Computed values

| Crystal | Symmetry | System | Functional | Remark | V/N [Å^3/atom] | experiment |
|---|---|---|---|---|---|---|
| S | P3_121 | - | SevenNet-l3i5 (machine-learned potential) | doubtful: it relaxed to a cell whose proportions differ from the given one's by over 8% | 31.6 | S (Fddd): volume = 26.15 Å³/atom (293 K, diffraction) |
| WZ AlAs | - | - | DFT-PBE | - | 23.5 | AlAs (F-43m): volume = 22.67 Å³/atom (diffraction) |
| rutile TiO2 | P4_2/mnm | external pressure of 7.5 GPa | DFT-PBEsol | - | 10.1 | TiO2 (P42/mnm) at ambient pressure: volume = 10.41 Å³/atom (diffraction) |
| Ge2SbAlS5 | P3m1 | - | rev-vdW-DF2 | - | 20.5 | - |
| BaCa2As2 | Cmc2_1 | - | DFT-PBEsol | - | 30.3 | - |
| VHfCN | R3m | -1.5% (0001) biaxial strain | DFT-PBEsol | - | 10.0 | - |
| GeWS2Se2 | Cm | - | rVV10 | - | 22.6 | - |
| Y2CdP2Br2 | R3m | - | DFT-PBE | - | 29.9 | - |
| Sc4Co7Ge6 | Im-3m | +0.8% [111] uniaxial strain | DFT-r2SCAN | - | 13.9 | - |
| SnHfO4 | Cmmm | - | MACE-MPA-0+D3(BJ) (machine-learned potential) | - | 12.5 | - |
| InGaS2 | R3m | - | PET-OMAD-S+D3(BJ) (machine-learned potential) | - | 22.2 | - |
| MnSe | Pmc2_1 | -2% [100] uniaxial strain | PET-OMat-S+D3(BJ) (machine-learned potential) | - | 24.8 | unstrained MnSe (P63mc): volume = 24.70 Å³/atom (diffraction) |
| SrPbHfTiO6 | Pmm2 | -3.6% [100] uniaxial strain | DFT-PBEsol | - | 13.0 | - |
| chalcopyrite MgSiN2 | - | - | revPBE+D3 | - | 10.7 | - |
| Ge3Si7 | R3m | - | MACE-MPA-0 (machine-learned potential) | - | 21.2 | - |
| EuPt2Sn3 | Cmcm | - | PBE+U | - | 22.9 | - |
| ordered TiIn0.25Al0.75 | Cmmm | - | DFT-r2SCAN | - | 16.8 | - |
| WSiC2 | P3m1 | -1% (0001) biaxial strain | SevenNet-0 (machine-learned potential) | - | 11.4 | - |
| CdHgSeTe | Pmm2 | - | Stillinger-Weber (force field) | - | 30.8 | - |
| CrMn2Si6 | C222 | - | DFT-PBE | - | 11.8 | - |
| KLaHf2O6 | Fm-3m | external pressure of 3 GPa | MACE-MPA-0 (machine-learned potential) | - | 13.8 | - |
| W3CrO12 | R-3 | - | PET-OMAD-S (machine-learned potential) | - | 12.6 | - |
| Pd2Ge | P6_3/mmc | - | DFT-PBE | - | 15.3 | - |
| high-temperature tetragonal La2CuO4 | - | - | vdW-DF-cx | - | 13.3 | La2CuO4 (Cmce): volume = 13.58 Å³/atom (diffraction) |
| CsLiH2O2 | Pm | - | MACE-MPA-0 (machine-learned potential) | - | 16.7 | - |
| BiSbO2Te2 | Cmmm | at 3 GPa | DFT-r2SCAN | - | 22.9 | - |
| NaCsSe | P4/nmm | - | DFT-PBEsol | - | 36.8 | volume = 33.56 Å³/atom (diffraction) |
| BaSrHfTiO6 | Cm | +1% [001] uniaxial strain | PET-MAD-S 1.6 (machine-learned potential) | - | 13.3 | - |
| alpha-Ti2O3 | - | - | DFT (LDA) | - | 10.0 | volume = 10.44 Å³/atom (diffraction) |
| SnWO5 | I4mm | - | DFT-PBEsol | - | 18.6 | - |
| ZrSiO4 | P2 | - | MACE-MPA-0 (machine-learned potential) | - | 19.4 | ZrSiO4 (I41/amd): volume = 10.97 Å³/atom (diffraction) |
| Hg2Zn6S7Se | P3m1 | -1% (11-20) biaxial strain | SevenNet-0 (machine-learned potential) | - | 22.0 | - |